First-principles data

Formula & Symmetry & System & measured & Functional & Result \\
\hline
HfSnO$_4$ & I4$_1$md, tetragonal & neutral Hf$_{\mathrm{Sn}}$, 24 atoms/cell & - & DFT-r2SCAN & mean outward shift of the defect site's first shell of neighbours 0.002 Å; largest shift of a host atom 0.013 Å \\
ordered Sc$_{0.75}$In$_{0.25}$N & P2$_1$/m, monoclinic & - & - & PET-OMat-S (machine-learned potential) & volume 11.9 Å³ per atom \\
monoclinic HfO$_2$ & P2$_1$/c, monoclinic & - & volume 11.53 Å³/atom (diffraction) & SevenNet-0 (machine-learned potential) & volume 11.6 Å³ per atom \\
Sb$_2$BiBrI$_2$ & P2$_1$, monoclinic & neutral I$_{\mathrm{i}}$, 36-atom supercell, referenced to the pure elements & - & PBE+D3(BJ) & defect formation energy -0.57 eV \\
Al3GaSb2As2 & Cmm2 & - & - & DFT-PBEsol & energy of formation -0.22 eV per atom \\
InTe & R3m, rhombohedral & two-dimensional (2D) nanosheet, thickness of 3 layers & InTe (P63/mmc): band gap 1.8 eV (film, 2 layers, scanning tunnelling spectroscopy) & PBE+D3(BJ) & calculated smallest direct gap 0.764 eV \\
VSnS$_3$Se & P2$_1$/m, monoclinic & - & - & PBE+D3(BJ) & calculated band gap 0.00 eV \\
CoCu & R-3m & (11-20) surface, 4.9 Å film & - & DFT-PBEsol & surface energy 2.32 J/m² \\
ordered MgGa$_{0.5}$Al$_{1.5}$O$_4$ & R$\bar{3}$m, rhombohedral & neutral V$_{\mathrm{Al}}$, 28 atoms/cell & - & DFT-r2SCAN & net spin moment of the cell 3 μB; largest spin moment on one atom 0.489 μB \\
Mg$_7$Li & P$\bar{6}$m2, hexagonal & - & - & r2SCAN+rVV10 & density of states within about 0.4 eV of the Fermi level 0.344 states/eV per atom \\
ZB InAs & - & (110) slab, d$_{slab}$ = 6.6 Å & bulk InAs (F-43m): band gap 0.35 eV (298 K) & HSE06+D3(BJ) & calculated band gap 1.13 eV \\
Mg2Cd3Hg3Se8 & P222 & neutral Hg vacancy (site 1 of 2), 32-atom cell, from the pure elements & - & PET-OMat-S (machine-learned potential) & defect formation energy 2.29 eV \\